{"formula": "Fe3Sr3Si2SbO14", "sg": "P321, no. 150", "case": "ferromagnetic alignment", "xc": "WC", "max. atomic spin moment ms [μB]": 4.013, "experimental value": "Fe3Sr3Si2SbO14 (P321): ordered moment = 4.31 μB (for Fe, 1.8 K, neutron powder diffraction)"}
{"formula": "NiPtCo4Fe4", "sg": "Amm2, no. 38", "xc": "LDA", "net magnetization [μ_B/atom]": 1.65}
{"formula": "ordered Ca2Au2As0.5P0.5Bi", "sg": "P3m1, no. 156", "xc": "SevenNet-0 (machine-learned potential)", "E_form [eV/atom]": -0.73}
{"formula": "indium disilicate", "sg": "P21/c, no. 14", "xc": "PBEsol", "mean atomic volume [Å3/atom]": 11.9, "experimental value": "In2Si2O7 (C2/m): volume = 11.89 Å³/atom (300 K, diffraction)"}
{"formula": "ReMo3S6Te2", "sg": "Imm2, no. 44", "xc": "r2SCAN+D3(BJ)", "calculated band gap Eg [eV]": 0.00}
{"formula": "Ga2Co2S5", "sg": "P63/mmc, no. 194", "case": "using the Fe2Ga2S5 cell parameters", "xc": "rev-vdW-DF2", "density of electronic states g(E) within roughly 0.4 eV on either side of the Fermi level [states/eV per atom]": 0.422, "spin polarization near EF [%]": 9.55, "max. atomic spin moment ms [μB]": 0.649}
{"formula": "PtAg3", "sg": "P63/mmc", "case": "started as P63/mmc", "xc": "r2SCAN", "mean atomic volume [Å3/atom]": 18.3}
{"formula": "IrLi2Br2Cl4", "sg": "P-1, no. 2", "case": "(001) plane strained biaxially by +2%", "xc": "r2SCAN+D3(BJ)", "density of electronic states g(E) within roughly 0.2 eV on either side of the Fermi level [states/eV per atom]": 0.767, "strain energy per atom [meV per atom]": 3.023, "average in-plane stress (tensile positive) [GPa]": 1.192}
{"formula": "Be4CsSb3", "sg": "P4/mmm, no. 123", "xc": "MACE-MPA-0 (machine-learned potential)", "E_form [eV/atom]": 0.07}
{"formula": "Al4CO4", "sg": "Cmc21", "xc": "HSE06", "remark": "doubtful", "directional harmonic mean hole mass ⟨1/mh*⟩⁻¹ [m₀]": 5.338}
{"formula": "Ag8Ti", "sg": "I4/mmm, no. 139", "xc": "HSE12", "remark": "doubtful", "mean atomic volume [Å3/atom]": 17.8}
{"formula": "Co2La", "sg": "Fd-3m, no. 227", "case": "↑↓↑↓ spin stacking of (001) planes", "xc": "OFR2", "remark": "doubtful: it includes the strain energy of another functional's geometry", "E − E(FM start) [meV per Co atom]": 19.39}
{"formula": "Ta4BaO6", "sg": "P4/mmm, no. 123", "xc": "r2SCAN", "theoretical density [g/cm³]": 11.06, "mean NN distance [Å]": 2.166, "cell length a [Å]": 4.188, "length of lattice vector c [Å]": 8.192, "average distance from the Ta site to the atoms in its nearest-neighbour shell [Å]": 2.102}
{"formula": "face-centered cubic rhodium", "case": "under uniaxial strain of +2.4% in the [111] direction", "xc": "MEAM (force field)", "strain energy per atom [meV per atom]": 11.13, "uniaxial stress (+ tensile, − compressive) [GPa]": 10.70}
{"formula": "Al3In3Se2Te4", "sg": "Cm, no. 8", "case": "+1% biaxial (001) strain at constant perpendicular cell length", "xc": "HSE06+D3", "calculated band gap Eg [eV]": 1.90}
{"formula": "Cu2SiSe3", "sg": "Cc, no. 9", "xc": "PBEsol", "mean atomic volume [Å3/atom]": 20.3}
{"formula": "Zn4CoY", "sg": "F-43m, no. 216", "xc": "HSE06", "calculated band gap Eg [eV]": 0.29}
{"formula": "ilmenite-type CuVO3", "sg": "R-3", "xc": "PBEsol", "calculated lowest direct bandgap [eV]": 0.702}
{"formula": "CoGe4", "sg": "P3121, no. 152", "xc": "HSE06", "density of electronic states g(E) within roughly 0.4 eV on either side of the Fermi level [states/eV per atom]": 0.166}
{"formula": "YMg2SbO6", "sg": "R3, no. 146", "xc": "r2SCAN", "E_form [eV/atom]": -2.81}
{"formula": "Co2In", "sg": "P63/mmc", "xc": "PET-OMat-S (machine-learned potential)", "lowest Γ-point phonon frequency excluding acoustic modes (imaginary reported as negative) [1/cm]": -96.53}
{"formula": "ZnPd4O8", "sg": "R-3m, no. 166", "xc": "r2SCAN-L", "density of electronic states g(E) within roughly 0.4 eV on either side of the Fermi level [states/eV per atom]": 0.585}
{"formula": "C4H7I2NTe2", "sg": "Cc", "case": "+3.6% uniaxial strain along [001]", "xc": "HSE06", "remark": "doubtful", "electron band mass [m₀]": 1.81}
{"formula": "ZnCa", "sg": "Cmcm, no. 63", "xc": "PBEsol", "density of electronic states g(E) within roughly 0.4 eV on either side of the Fermi level [states/eV per atom]": 0.775}